DFT results

anti-Ruddlesden–Popper Ca4As2O (space group I4/mmm) by DFT-HSE06 → ρ_calc 3.406 g/cm^3, mean nearest-neighbor separation 2.574 Å, unit cell dimension a 4.538 Å, c 15.44 Å, average of the 9 shortest interatomic distances from the As site 3.153 Å; vs experiment: a = 4.537 Å
rhombohedral Al7P2As3Sb2 (space group R3m) by DFT-r2SCAN → ρ_calc 3.562 g/cm^3, mean nearest-neighbor separation 2.453 Å, unit cell dimension a 4.072 Å, c 70.05 Å, average of the 4 shortest interatomic distances from the Al site 2.499 Å